At the RPBE level, Y2Fe14B in P42/mnm shows a ΔHf of -0.12 eV per atom.
According to DFT-LDA, C15 TaCo2 has a ΔHf of -0.30 eV per atom.
At the BLYP level, olivine-type LiNiPO4 shows a ΔHf of -1.91 eV per atom.
At the RPBE level, farringtonite Mg3(PO4)2 in P21/c shows a ΔHf of -2.47 eV per atom. As measured, it has a formation enthalpy of -3780.7 kJ/mol (298 K).
According to revPBE+D3, Ni2TiAl in Fm-3m has a ΔHf of -0.66 eV per atom.
At the r2SCANh level, beta-SrCN2 in R-3m shows a ΔHf of -0.98 eV per atom. In the lab, SrCN2 (phase not stated) shows a formation enthalpy of -72.5 kcal/mol (298 K).
According to r2SCAN meta-GGA, zabuyelite (Li2CO3) in C2/c has a ΔHf of -2.02 eV per atom. Measurements on it find a formation enthalpy of -1200 kJ/mol, or -2.1 eV/atom (thermochemical compilation).
According to revPBE+D3, L21 Ru2TiGe has a ΔHf of -0.80 eV per atom.
At the r2SCAN+rVV10 level, L12 Fe3Pt in Pm-3m shows a ΔHf of -0.15 eV per atom.
According to LAK, PtSe2 in P-3m1 has a ΔHf of -0.43 eV per atom.
According to RPBE, LuNiC2 in Amm2 has a ΔHf of -0.26 eV per atom.
According to B3LYP, rutile GeO2 in P42/mnm has a ΔHf of -1.64 eV per atom. As measured, GeO2 (P42/mnm) has a formation enthalpy of -580 kJ/mol (tetragonal, 298 K).
At the vdW-DF2 level, D024 TiNi3 shows a ΔHf of -0.48 eV per atom. Experimentally, it has a formation enthalpy of -140 kJ/mol (D024).
According to r2SCANh, Hf2SnC MAX phase in P63/mmc has a ΔHf of -0.85 eV per atom.
At the HSE06 hybrid DFT level, antiperovskite MgNi3C shows a ΔHf of -0.11 eV per atom.
At the vdW-DF-cx level, B2 ZrCo shows a ΔHf of -0.31 eV per atom. Experiment gives ZrCo (Pm-3m) a formation enthalpy of -71.6 kJ/mol (298 K, direct synthesis calorimetry).
According to PBE+D3, Pb3(B3O7)(NO3) in Pnma has a ΔHf of -1.64 eV per atom.
According to HSE06 hybrid DFT, orthoferrosilite (FeSiO3) has a ΔHf of -2.39 eV per atom. Experiment gives it a formation enthalpy of -2390.4 kJ/mol for Fe2Si2O6, or -2.4775 eV/atom (ferrosilite, 298 K).
At the revPBE+D3 level, KSi2P3 in C2/c shows a ΔHf of -0.37 eV per atom.
At the B3LYP level, GdB6 in Pm-3m shows a ΔHf of -0.47 eV per atom.
According to r2SCAN meta-GGA, alpha-NaSbS2 has a ΔHf of -0.81 eV per atom.
At the HSEsol level, alpha-SnSe in Pnma shows a ΔHf of -0.45 eV per atom. As measured, it has a formation enthalpy of -86.4 kJ/mol, or -0.448 eV/atom.
According to revTPSS, YGa in Cmcm has a ΔHf of -0.74 eV per atom. In the lab, it shows a formation enthalpy of -140 kJ/mol (powder, high-temperature direct synthesis calorimetry).
According to rVV10, LaAuSb2 in P4/nmm has a ΔHf of -0.73 eV per atom.
According to rVV10, tetragonal zircon BiVO4 in I41/amd has a ΔHf of -2.14 eV per atom.
At the r2SCAN0 level, rock-salt BaSe in Fm-3m shows a ΔHf of -2.52 eV per atom. When BaSe (Fm-3m) is measured, the formation enthalpy is -89 kcal/mol (298.15 K).
At the AM05 level, naquite (FeSi) shows a ΔHf of -0.68 eV per atom. Measurements on it find a formation enthalpy of -80.3 kJ/mol (298 K).
According to r2SCANh, antifluorite Rb2O in Fm-3m has a ΔHf of -1.03 eV per atom. In experiments on it, the formation enthalpy is -78.9 kcal/mol (marked doubtful in source).
At the BLYP level, C15 ScIr2 shows a ΔHf of -0.85 eV per atom. Experimentally, ScIr2 (Fd-3m) has a formation enthalpy of -199 kJ/mol (by direct synthesis calorimetry).
At the rev-vdW-DF2 level, ScNi in Pm-3m shows a ΔHf of -0.55 eV per atom. Experiment gives it a formation enthalpy of -89.3 kJ/mol (give or take 0.024, by direct synthesis calorimetry).
According to MS2, Fe2As in P4/nmm has a ΔHf of -0.09 eV per atom.
At the r2SCAN, corrected for spin-orbit coupling level, skutterudite EuOs4Sb12 shows a ΔHf of -0.20 eV per atom.